Calculations on Co1 Ga1 Ni2 (P4/mmm, no. 123) (fixed PtNi₂Ga cell) with HSEsol yield a net spin moment of 0.67 Bohr magnetons per atom.

Calculations on Mo1 Se4 V1 (P-6m2, no. 187) with r²SCAN yield a net spin moment of 0.17 Bohr magnetons per atom.

With r²SCAN+D3(BJ), we obtain for S1 Se3 Sn1 V1 (Cm, no. 8) (fixed ZrSnSSe₃ cell) a net spin moment of 0.17 Bohr magnetons per atom.

Calculations on PtNi5 (P-6m2) (+0.75% biaxial strain in the (0001) plane) with GGA-PBEsol yield a net spin moment of 0.62 Bohr magnetons per atom.

With HSE, we obtain for Cd1 Co1 Cu4 O6 (Pmm2, no. 25) (remark: not the ground state; doubtful) a net spin moment of 0.08 Bohr magnetons per atom.

With HSE12, we obtain for Cd1 Mg2 Nd1 (Fm-3m, no. 225) (remark: doubtful: the run may have ended in a false, metastable or unconverged electronic or spin state) a net spin moment of 1.02 Bohr magnetons per atom.

With HSE, we obtain for Co4 Cu1 Ni4 Ru1 (P2/m, no. 10) (remark: doubtful: the cell isn't fully relaxed) a net spin moment of 1.18 Bohr magnetons per atom.

With r²SCAN, we obtain for Fe1 Nb2 O9 Pb3 (P-3m1, no. 164) (fixed Ba₃FeNb₂O₉ cell) a net spin moment of 0.27 Bohr magnetons per atom.

Calculations on CrRh2Sn (I4/mmm) (-1% uniaxial strain along [110]) with rev-vdW-DF2+SOC yield a net spin moment of 0.00 Bohr magnetons per atom.

Calculations on Co1 Cu1 Mo6 (Pm-3, no. 200) with r²SCAN yield a net spin moment of 0.28 Bohr magnetons per atom.

Calculations on As2 Cd2 Cu1 O8 (P-1, no. 2) with PBEsol+SOC yield a net spin moment of 0.08 Bohr magnetons per atom.

Calculations on Cr1 Cu1 Te4 (P2/m, no. 10) ((100) biaxial strain, ε = +1.5%) with HSEsol yield a net spin moment of 0.51 Bohr magnetons per atom.

Calculations on Heusler ScCo₂Sn (under 20 GPa) with HSE yield a net spin moment of 0.33 Bohr magnetons per atom. Experiment gives ScCo2Sn (Fm-3m) at ambient pressure a saturation moment per atom of 0.255 μB (at 4.2 or 5 K).

With r²SCAN, we obtain for Hf1 O1 Sc2 V1 (P4/mmm, no. 123) (fixed Sc₂HfNbO cell) a net spin moment of 0.35 Bohr magnetons per atom.

With HSE, we obtain for As2 Ba2 Mn1 O2 Zn2 (I4/mmm, no. 139) ((001) biaxial strain, ε = -1%) a net spin moment of 0.55 Bohr magnetons per atom.

Calculations on F3 Ga1 V1 (Pm-3m, no. 221) with GGA-PBEsol yield a net spin moment of 0.00 Bohr magnetons per atom.

Calculations on ordered ErP₀.₂₅Sb₀.₇₅ (Cmmm, no. 65) with GGA-PBEsol yield a net spin moment of 1.33 Bohr magnetons per atom.

With MS-PBEl, we obtain for Heusler Co2MnGa (Fm-3m) (+4.5% uniaxial strain along [111], other dimensions held) a net spin moment of 1.05 Bohr magnetons per atom. Experimentally, unstrained Co2MnGa (L21 full Heusler, Fm-3m) has a saturation moment per atom of 1 μB (single crystal, SQUID magnetometry).

Calculations on Cr1 Ir1 Zr2 (Cmmm, no. 65) with GGA-PBEsol (remark: doubtful: it relaxed to a cell whose proportions differ from the given one's by over 8%) yield a net spin moment of 0.21 Bohr magnetons per atom.

With DFT-LDA, we obtain for Mn3 Pd2 (P4/mmm, no. 123) (remark: not the ground state; doubtful) a net spin moment of 1.79 Bohr magnetons per atom.

With HSE, we obtain for Cr3 S6 V1 (R-3, no. 148) (remark: not the ground state) a net spin moment of 1.10 Bohr magnetons per atom. As measured, V0.25Cr0.75S1.5 (alloy, R-3) has a saturation moment per atom of 0.092 μB (5 K, SQUID).

With r²SCAN+rVV10, we obtain for Ir1 Ni1 Sn1 Ti1 (I-4m2, no. 119) a net spin moment of 0.26 Bohr magnetons per atom.

With LAK, we obtain for Co1 Ga1 La2 O6 (R-3, no. 148) (fixed La₂InGaO₆ cell) a net spin moment of 0.40 Bohr magnetons per atom.

With GGA-PBEsol, we obtain for Al1 Co2 Ta1 (Fm-3m, no. 225) (uniaxial [110] strain of -1.5%) a net spin moment of 0.48 Bohr magnetons per atom. Experimentally, unstrained Al1 Co2 Ta1 (L2_1, Fm-3m) has a saturation moment per atom of 0.375 μB.

With r²SCAN, we obtain for Cr1 F5 Rb2 (P4/mmm, no. 123) ((001) biaxial strain, ε = +3%) a net spin moment of 0.00 Bohr magnetons per atom.

Calculations on BaAg2VS4 (I222) with BEEF-vdW yield a net spin moment of 0.12 Bohr magnetons per atom.

With HSE, we obtain for Mg3Mn3Se4Te2 (P3m1) (+3% biaxial strain in the (0001) plane, other dimensions held) (remark: not the ground state) a net spin moment of 1.25 Bohr magnetons per atom.

Calculations on Ba2ScFeO6 (Fm-3m) with LDA (VWN)+U (remark: not the ground state) yield a net spin moment of 0.30 Bohr magnetons per atom.

Calculations on ordered VI₀.₂₅Br₁.₇₅ (P3m1, no. 156) with DFT-LDA (remark: not the ground state) yield a net spin moment of 1.00 Bohr magnetons per atom.

With AM05+SOC, we obtain for Co2 Fe1 Pd1 (P4mm, no. 99) a net spin moment of 1.59 Bohr magnetons per atom.

With DFT-LDA, we obtain for Cr1 Rb1 S2 (R3m, no. 160) ((10-10) biaxial strain, ε = +2%) a net spin moment of 0.75 Bohr magnetons per atom.

With optB86b-vdW, we obtain for Fe2 N1 Ni1 Zn1 (P4/mmm, no. 123) a net spin moment of 0.82 Bohr magnetons per atom.